Calculated properties

Within GGA-PBE, the ordered Ga0.5Al0.5N (110) surface (P4/mmm) (8.3 Å slab) is found to have a computed smallest direct gap of 1.786 eV. A (001)-oriented slab of ZrO2 (~8 Å thick, outermost Zr replaced by Hf) was studied in GGA-PBEsol, where its computed smallest direct gap equals 3.223 eV. A sheet of alpha-GeSe (Pnma) (3 layers) was studied in DFT-LDA, where its computed smallest direct gap equals 0.588 eV. In experiments on GeSe (Pnma), the smallest direct gap is 1.52 eV (nanostructure, 4 layers, diffuse reflectance). A sheet of Janus SnSSe (P3m1) (4 layers) was studied in HSE06@PBE, where its computed smallest direct gap equals 1.492 eV. Within GGA-PBEsol, the (100) surface of HfTiO4 (C2/m) (6.0 Å film) is found to have a computed smallest direct gap of 3.776 eV. the GaAlO3 (11-20) surface (R-3) (4.9 Å slab) was studied in DFT-LDA, where its computed smallest direct gap equals 2.067 eV. In experiments on GaAlO3 (alloy, R-3c), the band gap is 6.45 eV (film, XPS energy-loss onset). Within GGA-PBE, Al3As2Sb (P3m1) is found to have a computed smallest direct gap of 0.811 eV. the BeZn2S2Se (010) surface (Imm2) (16.7 Å slab) was studied in PBE0@PBE, where its computed smallest direct gap equals 4.423 eV. A (100)-oriented slab of InGaAlAs3 (approximately 8 Å in thickness, {100}-oriented with respect to the parent tetragonal axes) was studied in GGA-PBEsol, where its computed smallest direct gap equals 1.107 eV. the Mg2SnO4 (100) surface (Pbam) (7.8 Å slab) was studied in HSE06@PBE, where its computed smallest direct gap equals 3.527 eV. A 2D slab of Ge3SSeTe (P3m1) (1 monolayer) was studied in HSE03, where its computed smallest direct gap equals 0.739 eV. The (010) surface of Mg2HgZnO4 (Amm2) (12.0 Å film) was studied in GGA-PBE, where its computed smallest direct gap equals 0.575 eV. Within PBE+D3, the alpha-quartz SiO2 (0001) surface (P3221) (5.5 Å slab) is found to have a computed smallest direct gap of 3.677 eV. Experiment gives bulk SiO2 (P42/mnm) an optical gap of 8.75 eV (single crystal, 290 K, optical absorption threshold). Within HSE06@PBE, the ordered Ge0.5Sn0.5O2 (010) surface (Cmmm) (6.6 Å slab) is found to have a computed smallest direct gap of 2.735 eV. Within HSE06 hybrid DFT, a sheet of SiGe3H (with F for the outermost H) is found to have a computed smallest direct gap of 0.930 eV. ordered InTe0.5Se0.5 (Cm) was studied in HSE06@PBE, where its computed smallest direct gap equals 0.831 eV. the ordered Ga0.4Al0.6P0.8As0.2 (010) surface (Cm) (7.8 Å slab) was studied in HSE06@PBE, where its computed smallest direct gap equals 2.245 eV. Within GGA-PBEsol, the (010) surface of Ta3N5 (Cmcm) (10.2 Å film) is found to have a computed smallest direct gap of 1.283 eV. Within GGA-PBE, the AgInAsI (11-20) surface (R3m) (8.6 Å slab) is found to have a computed smallest direct gap of 1.357 eV. the NaBiSe2 (001) surface (Fd-3m) (12.1 Å slab) was studied in GGA-PBE, where its computed smallest direct gap equals 1.711 eV. The (11-20) surface of HgZnSeTe (R3m) (4.3 Å film) was studied in HSE06 hybrid DFT, where its computed smallest direct gap equals 2.412 eV. Within HSE06@PBE, the MgTa2O6 (100) surface (P42/mnm) (9.5 Å slab) is found to have a computed smallest direct gap of 5.082 eV. Experimentally, bulk MgTa2O6 (P42/mnm) has a band gap of 4.28 eV (absorption edge in optical transmission). Within HSE06@PBE, ordered Cd0.5Mg0.5Te (P3m1) is found to have a computed smallest direct gap of 1.936 eV. Within GGA-PBE, ordered Sc0.5Al0.5N (C2/m) is found to have a computed smallest direct gap of 1.709 eV.